{"compound": "TiAl2Cl8", "space_group": "C2/c, monoclinic", "system": "Va_Al⁰ defect, simulation box of 44 atoms", "method": "rVV10", "computed widest gap in the density of states around EF [eV]": 1.981, "computed energy gap between occupied and unoccupied states [eV]": 0.042}
{"compound": "K2SrZn2S4", "space_group": "C2/m, monoclinic", "system": "Sb_S defect (3-fold site), substitution level 1/24", "method": "r2SCAN+D3(BJ)", "computed widest gap in the density of states around EF [eV]": 1.678, "computed energy gap between occupied and unoccupied states [eV]": 0.582}
{"compound": "Ag3CuCl4", "space_group": "I-42m, tetragonal", "method": "PBEsol", "computed widest gap in the density of states around EF [eV]": 0.428, "computed energy gap between occupied and unoccupied states [eV]": 0.428}
{"compound": "Cs6OTe2", "space_group": "Fm-3m, cubic", "system": "As_Te defect, As doping level: 25%", "method": "HSE06", "remark": "doubtful: the run may have ended in a false, metastable or unconverged electronic or spin state", "computed widest gap in the density of states around EF [eV]": 0.965, "computed energy gap between occupied and unoccupied states [eV]": 0.000}
{"compound": "CsPdCl3", "space_group": "Ibam, orthorhombic", "method": "PBEsol", "computed widest gap in the density of states around EF [eV]": 1.465, "computed energy gap between occupied and unoccupied states [eV]": 1.465}
{"compound": "TlIn4I5", "space_group": "C2/m", "system": "Cd substituting for In (site 2 of 2), 1 in 12", "method": "DD-r2SCANH", "remark": "doubtful", "computed widest gap in the density of states around EF [eV]": 1.172}
{"compound": "β-Si3N4", "space_group": "P63/m", "system": "Nb substituting for Si, 1 in 18", "expt.": "undoped Si3N4 (amorphous): band gap = 5.0 eV (298 K)", "method": "r2SCAN+rVV10", "computed widest gap in the density of states around EF [eV]": 2.110, "computed energy gap between occupied and unoccupied states [eV]": 0.866}
{"compound": "Cs2RbK2CuSb2", "space_group": "R-3m, rhombohedral", "system": "Va_Cu⁰ defect, simulation box of 32 atoms", "method": "HSE06", "computed widest gap in the density of states around EF [eV]": 0.804, "cell spin magnetic moment [μB]": 1, "largest local spin magnetic moment μ_spin [μB]": 0.264}
{"compound": "ZnO", "space_group": "P3m1, trigonal", "system": "Va_O⁰ defect (site 2 of 5), simulation box of 30 atoms", "expt.": "undoped ZnO (P63mc): band gap = 3.37 eV (powder, 10 K, photoluminescence)", "method": "HSE06", "computed widest gap in the density of states around EF [eV]": 2.172, "computed energy gap between occupied and unoccupied states [eV]": 2.172}
{"compound": "K2NaTlI4", "space_group": "P2/m, monoclinic", "system": "O_i⁰ defect, simulation box of 32 atoms", "method": "r2SCAN", "computed widest gap in the density of states around EF [eV]": 2.608, "computed energy gap between occupied and unoccupied states [eV]": 2.608}
{"compound": "Ag2CdSiS4", "space_group": "Pmn21, orthorhombic", "system": "Ga_Si defect, substitution level 1/4", "expt.": "undoped Ag2CdSiS4 (Pmn21): band gap = 2.56 eV (powder, diffuse reflectance)", "method": "r2SCAN+rVV10", "computed widest gap in the density of states around EF [eV]": 1.516, "computed energy gap between occupied and unoccupied states [eV]": 0.000}
{"compound": "α-PbO", "space_group": "P4/nmm", "system": "Mo substituting for Pb, 1 in 16", "expt.": "undoped PbO (α-PbO litharge, tetragonal, P4/nmm): band gap = 1.92 eV", "method": "MS1", "computed widest gap in the density of states around EF [eV]": 1.012, "computed energy gap between occupied and unoccupied states [eV]": 0.040}